| Formula | Space group | System | expt. | Theory | Remark | Computed band gap [eV] |
|---|---|---|---|---|---|---|
| Al$_{2}$STe$_{2}$ | No. 12 | - | - | DFT-LDA | - | 1.84 |
| Mn$_{6}$GaGe | No. 123 | - | - | r2SCAN meta-GGA | not the ground state; doubtful: it relaxed to a cell whose proportions differ from the given one's by over 8% | 0.00 |
| niobium monosulfide | No. 187 | -0.75% uniaxial strain along [1-100] | - | HISS | - | 0.00 |
| WCr$_{4}$Mo$_{2}$ | No. 166 | - | - | DFT-LDA | - | 0.00 |
| In$_{2}$AlP$_{2}$As | No. 8 | - | - | HSE06 hybrid DFT | - | 1.71 |
| Mg$_{3}$P$_{2}$O$_{8}$ | No. 64 | +2% biaxial strain in the (001) plane | - | HSE06 hybrid DFT | - | 6.91 |
| Ba$_{3}$ScBi$_{2}$O$_{9}$ | No. 164 | - | - | r2SCAN meta-GGA | - | 0.00 |
| Ru3Pd3Al5Sn | Cmm2 | - | - | r2SCAN meta-GGA | - | 0.00 |
| ilmenite-type silver antimonate | - | - | band gap = 2.5 eV (ilmenite, ceramic, 300 K, spectroscopic ellipsometry) | r2SCANh | - | 1.42 |
| cubic Rb₂UBr₆ | Fm3̄m | +1.5% biaxial strain parallel to (001) | - | v2-sregTM | doubtful | 0.00 |
| Mg$_{2}$Ge$_{2}$S$_{3}$Se | No. 12 | on the lattice of Mg2Mn2S3Se | - | DFT (PBEsol) | - | 0.35 |
| delafossite AgScO$_{2}$ | - | - | optical gap = 3.8 eV (powder, diffuse reflectance) | mBJ | - | 2.89 |
| ZrRuMnAl | No. 216 | - | - | DFT-LDA | - | 0.00 |
| alpha-oxygen (O) | - | - | - | HSE06+D3(BJ) | - | 4.15 |
| SnPb$_{3}$ | No. 59 | on the lattice of GePb3 | - | HSE06 hybrid DFT | - | 0.00 |
| PbCd$_{2}$Te$_{3}$ | No. 156 | - | - | PBEsol0 | - | 2.08 |
| Tl$_{2}$Ni$_{3}$Se$_{4}$ | No. 69 | +1.2% shear strain between [010] and [100] | - | HSE12 | - | 1.24 |
| KNaCu2S2 | Pmma | Cm order with 57% unlike pairs | - | HSE06 hybrid DFT | - | 1.50 |
| InGeTe3 | R-3 | -3% biaxial strain in the (0001) plane | - | PBEsol0 | - | 1.56 |
| Cs3RbLi2BiAs | P3m1 | - | - | r2SCAN+D3(BJ) | - | 0.34 |
| AlWTiHf$_{2}$N$_{5}$ | No. 44 | -1% uniaxial strain along [010] | - | HLE17 | - | 0.00 |
| Zn$_{3}$CdSe$_{4}$ | No. 8 | - | Zn3CdSe4 (alloy, F-43m): band gap = 2.46 eV (film, 15 K, photoluminescence) | vdW-DF | - | 1.24 |
| indium | No. 139 | - | band gap = 0 eV (a metal, no gap) | HSE06 hybrid DFT | - | 0.00 |
| SrCd$_{2}$Bi$_{2}$ | No. 164 | - | - | HSE06 hybrid DFT | - | 0.00 |